{"compound": "trigonal tellurium", "space_group": "#152", "system": "-2% uniaxial strain along [1-100]", "method": "LDA", "energy relative to the unstrained cell [meV/atom]": 1.383, "uniaxial stress, positive in tension [GPa]": -0.710}
{"compound": "cubic Ag3Bi", "space_group": "#221", "method": "PBE", "remark": "doubtful: differences from other cells or methods may come from unequal k-meshes, smearings or other settings; without LO-TO splitting", "top optical phonon [cm-1]": 113}
{"compound": "trigonal BaSi2", "space_group": "P-3m1", "system": "at 2 GPa", "method": "PET-OMAD-S (machine-learned potential)", "volume [Å³/atom]": 24, "expt.": "BaSi2 (P-3m1) at ambient pressure: volume 25.20 Å³/atom (diffraction)"}
{"compound": "tetragonal K2ZnHgBr6", "space_group": "#123", "system": "at 4.5 GPa", "method": "PBE", "volume [Å³/atom]": 29}